Computed values

| Compound | Space group | System | Functional | Remark | Result | experiment |
|---|---|---|---|---|---|---|
| ditantalum carbide (Ta<sub>2</sub>C) | I4/mcm | - | r2SCAN | - | volume per atom 13 Å3/atom | Ta2C (P-3m1): volume 13.77 Å³/atom (293 K, diffraction) |
| (100)-oriented ε-hafnium(II) hydride surface | - | d<sub>slab</sub> = 3.5 Å | PBE+SOC | - | surface formation energy 1.6 J m⁻² | - |
| ZrSi2GeO8 | P2/m | - | PBE | - | computed band gap E<sub>g</sub> 1.4 eV | - |
| indium monochloride (InCl) | Cmcm | (001) surface plane, d<sub>slab</sub> = 11.3 Å | r2SCAN | - | computed lowest direct bandgap 2.130 eV | - |
| Al6SbP2As3 | Cm | - | PBEsol | doubtful: it includes the strain energy of another functional's geometry | formation energy -0.4 eV/atom | - |
| (111)-oriented fcc copper surface | - | d<sub>slab</sub> = 12.6 Å | r2SCAN | doubtful: it includes the strain energy of another functional's geometry | surface formation energy 1.5 J m⁻² | Cu (Fm-3m): mean surface energy 1.72 J/m² (at melting point) |
| Al | I4/mmm | - | PBEsol | - | elastic tensor component C<sub>33</sub> 111.7 GPa; elastic tensor component C<sub>44</sub> 38.50 GPa; Poisson's ratio (Voigt–Reuss–Hill average) 0.328; longitudinal sound velocity v<sub>l</sub> (polycrystalline) 6.710 km s⁻¹; S-wave velocity of the polycrystalline material 3.393 km s⁻¹; Debye temperature from elastic constants 447.5 K | Al (Fm-3m): longitudinal speed of sound 6.42 km/s (298 K), transverse speed of sound 3.08 km/s (293 K, isotropic solid), Debye temperature 385 K (calorimetric, fit at T near theta/2); Al (fcc, Fm-3m): Poisson's ratio 0.345 |
| Ga4Sb3P | P-43m | - | PBE | - | ΔE<sub>mix</sub> vs. F-43m GaSb and F-43m GaP 50.22 meV atom⁻¹ | - |